Computed values

Q: What does r²SCAN+D3(BJ)-ATM give for Sb2OSSe [C2/m]?
A: The hole effective mass (harmonic mean over directions) is 0.927 m_0.

Task: estimate the HSE06 result for a neutral hafnium vacancy (site 2 of 2) in a sheet of Hf2ZrS4Se2 (36-atom cell) (remark: doubtful).
Answer: valence band maximum below the vacuum level 6.80 eV

Task: estimate the rVV10 result for a tantalum substitutional on molybdenum in ZrMo2O8 [C2/m] (1 in 8).
Answer: total magnetic moment per cell 1 μ_B and maximum local spin moment 0.590 μ_B

Q: What does rev-vdW-DF2 give for the (100) surface of Al2S3 [C2/m] (14.9 Å film)?
A: The conduction band minimum below the vacuum level is 4.59 eV.

Q: What does r²SCAN+rVV10 give for neutral hydrogen in an interstitial position in Mn3FeNi12 [Cmmm] (32-atom cell)?
A: The average DOS within approximately ±0.4 eV of the Fermi level is 0.494 states/eV per atom, the spin polarization P close to the Fermi level is -34.46 %, the total magnetic moment per cell is 44.18 μ_B and the maximum local spin moment is 3.628 μ_B.

Task: estimate the r²SCAN+SOC result for PtCuAl(11-20) surface [P-3m1] (8.5 Å film) (remark: doubtful: it includes the strain energy of another functional's geometry).
Answer: surface energy 1.50 J m-2

Q: What does mBEEF give for Pd4Te(100) surface [Fdd2] (9.6 Å film)?
A: The average DOS within approximately ±0.2 eV of the Fermi level is 0.708 states/eV per atom.

Q: What does PBEsol give for PtAl4Ge(101) surface [P4/mmm] (13.8 Å film)?
A: The average DOS within approximately ±0.2 eV of the Fermi level is 0.256 states/eV per atom.

Q: What does HSE06 give for Nb2VAu2(001) surface [I4/mmm] (15.2 Å film) (remark: doubtful: it includes the strain energy of another functional's geometry)?
A: The surface energy is 1.52 J m-2.

Q: What does PBEsol give for scheelite DyVO4?
A: The lattice constant a is 5.010 Å, the unit cell dimension c is 11.13 Å, the crystallographic density Dx is 6.595 g/cm^3, the mean nearest-neighbour distance is 1.826 Å and the shortest interatomic distance d_min is 1.724 Å.
Experiment gives it a = 5.041, c = 11.269 Å (powder, X-ray diffraction).

Q: What does MACE-MPA-0 (machine-learned potential) give for CoPt3Ni2Cu2Al8 [I4mm]?
A: The B0 is 153 GPa.

Task: estimate the r²SCAN+rVV10 result for CdSn2O2Br2 [C2/m].
Answer: formation energy from the elements -1.31 eV atom⁻¹